With PBEsol, we obtain for Zr3TaC2 [P-3m1] a V/N of 15.9 A^3/atom. Calculations on Ru2CoPt4Cu [P4/mmm] with rVV10 yield a net magnetization of 0.57 μ_B/atom. Calculations on C12H10N2Te2 [P1] with rVV10 (remark: doubtful: the cell isn't fully relaxed; without LO-TO splitting) yield a maximum zone-center phonon frequency (no LO-TO splitting) of 3033 cm⁻¹. With r²SCAN, we obtain for ScPt5Ga2 [I4/mmm] a ΔEf of -0.89 eV atom⁻¹. Calculations on UReB3 [P63/mmc] (+1.2% biaxial strain in the (0001) plane) with HSE06 yield a V/N of 11.3 A^3/atom. Experimentally, unstrained UReB3 (P63/mmc) has a volume of 11.40 Å³/atom (diffraction). Calculations on IrAsO4 [C2/c] with PBEsol yield a near-Fermi-level density of states (DOS, window half-width ≈ 0.4 eV) of 0.414 states/eV per atom. Calculations on TiSi [Pm-3m] with HSE06 yield a V/N of 14.7 A^3/atom. Calculations on C3H12GaN [R3m] (at 8 GPa) with vdW-DF3-opt1 yield a V/N of 6.7 A^3/atom. Measurements on C3H12GaN (R3m) at ambient pressure find a volume of 9.78 Å³/atom (150 K, diffraction). With r²SCAN, we obtain for Cr2AuSe4 [Fd-3m] (spins tetrahedral) a net magnetization of 0.00 μ_B/atom. With HSE06+D3, we obtain for InGaSSe [R3m] (+1.6% biaxial strain in the (0001) plane) a calculated smallest direct gap of 1.261 eV, an energy difference ΔE with respect to the unstrained lattice of 4.020 meV atom⁻¹ and an avg. in-plane stress (+ = tension) of 1.603 GPa. Calculations on Zr4Ta2SiC4 [C2/m] (at 4 gigapascals) with HSE03+SOC yield a near-Fermi-level density of states (DOS, window half-width ≈ 0.4 eV) of 0.285 states/eV per atom. Calculations on lithium metaniobate (LiNbO3) [C2/m] with RS-DDH yield a calculated bandgap of 5.04 eV. Measurements on LiNbO3 (R3c) find an optical gap of 3.7 eV (298 K). Calculations on Pt4CoAl5 [P4/mmm] with PBEsol yield a ΔEf of -0.87 eV atom⁻¹. Calculations on an isolated sheet of ordered PbSe0.5Te0.5 with rMS-RPBEl yield an ionization potential (IP) of 4.23 eV. Calculations on PbLaFeSnO6 [Pc] with HSE06 (remark: not the ground state) yield a θD^el of 432.7 K. Calculations on Mg2Hf2SbAs [Cmcm] with r²SCAN yield a near-Fermi-level density of states (DOS, window half-width ≈ 0.4 eV) of 0.403 states/eV per atom. Calculations on NbSeBr2 [C2] with MACE-MPA-0+D3(BJ) (machine-learned potential) (remark: doubtful: it relaxed to a cell whose proportions differ from the given one's by over 8%) yield a min. optical phonon freq. at Γ (imag. as negative) of 54.78 cm⁻¹. Calculations on Hf2TiS4Se2 [P3m1] with r2SCAN+D3(BJ) (remark: doubtful: the gap is so narrow that the bands may be inverted) yield a directionally averaged hole effective mass (harmonic mean) of 0.314 mₑ. With RPA@r2SCAN, we obtain for InGeSb [R3m] (remark: doubtful: it includes the strain energy of another functional's geometry) a ΔEf of 0.16 eV atom⁻¹. With rev-vdW-DF2, we obtain for TaSn2S3Te2Se [Cm] (remark: doubtful) a near-Fermi-level density of states (DOS, window half-width ≈ 0.2 eV) of 0.359 states/eV per atom. With mBJ, we obtain for theta-Al2O3 [C2/m] (remark: doubtful: the differences between the cells may be largely numerical noise or rounding) an average electron effective mass of 0.43 mₑ. With r2SCAN+D3(BJ), we obtain for CaCuAsF [P4/nmm] (uniaxial strain ε = -0.5% along [100]) a V/N of 16.0 A^3/atom. Calculations on Cu2CdSnSeTe3 [Cm] (uniaxial strain ε = -2% along [100]) with r²SCAN yield a V/N of 28.5 A^3/atom. With PET-OMAD-S (machine-learned potential), we obtain for Al4NPAs2 [P3m1] a min. optical phonon freq. at Γ (imag. as negative) of 52.37 cm⁻¹.